Calculated properties

We ran rVV10 on LaHF2 [R3m] and found that its hole effective mass mh* harmonically averaged over directions is 2.904 m_0, its Voigt–Reuss–Hill shear modulus is 32.69 GPa, its E_Hill is 83.04 GPa, its elastic stiffness c11 is 164.6 GPa and its elastic stiffness c12 is 61.96 GPa.
We ran HSE on orthorhombic InGaAs₂ [Pmn2₁, orthorhombic] and found that its computed minimum direct energy gap is 0.654 eV. When Ga0.5In0.5As (alloy, F-43m) is measured, the band gap is 0.72 eV (polycrystal, 300 K, direct, n = 5e16 to 2.5e18 cm-3, photoconductivity).
We ran r²SCAN on trigonal HgZn₃Se₂Te₂ [P3m1, trigonal] and found that its calculated density is 6.175 g cm⁻³, its average nearest-neighbor distance ⟨dNN⟩ is 2.554 Å, its a is 4.227 Å, its c is 14.07 Å and its ⟨d⟩ from the Hg site to its 4 NNs is 2.736 Å.
We ran MS2 on rhombohedral Pd₃SeS₅ [R3, rhombohedral] (remark: doubtful: it includes the strain energy of another functional's geometry) and found that its enthalpy of formation is -0.21 eV atom⁻¹.
When tetragonal HfZr₂PbO₈ [I4̄2m, tetragonal] is calculated with r²SCANh, the computed minimum direct energy gap is 3.455 eV.
When tetragonal SrHfO3 [I4/mcm] (+1% biaxial strain in the (001) plane) is calculated with r²SCAN, the frequency of the lowest Γ-point optical mode (negative values denote imaginary frequencies) is -90.29 cm-1, the relative permittivity εr (electronic contribution, averaged over directions) is 4.075, the isotropically averaged refractive index n(λ → ∞) is 2.019 and the extraordinary minus ordinary refractive index is 0.027.
We ran r²SCAN on tetragonal CaAu₅Zn [I4̄m2, tetragonal] and found that its average volume per atom is 18.9 Å³ per atom.
When hexagonal MnCuGa [P6₃/mmc, hexagonal] ((112̄0)-plane biaxial strain: +2.4%) is calculated with HSEsol, the N(E) within ~0.2 eV of EF is 0.310 states/eV per atom, the degree of spin polarisation around EF is -29.46 % and the largest local spin magnetic moment μ_spin is 4.216 μ_B.
When triclinic Mg₂Hg₄Se₃S₃ [P1, triclinic] is calculated with HSE, the average distance from Se to its 4 nearest neighbors is 2.639 Å.
When orthorhombic HfZrNi₂ [Amm2, orthorhombic] is calculated with HSEsol+SOC, the N(E) within ~0.2 eV of EF is 0.440 states/eV per atom and the average band velocity magnitude at EF is 4.014 10⁵ m/s.
We ran HSE on cubic LiHfPtAl [F4̄3m, cubic] and found that its average volume per atom is 15.4 Å³ per atom.
When chalcopyrite CuGaSe₂ [I4̄2d, tetragonal] (+2.25% biaxial strain parallel to (110), zero out-of-plane strain) is calculated with GGA-PBEsol (remark: without LO-TO splitting), the highest Γ-point phonon frequency is 228 cm-1. Measurements on unstrained CuGaSe2 (I-42d) find a highest zone-centre phonon of 257 cm⁻¹ (polarised infrared reflectivity).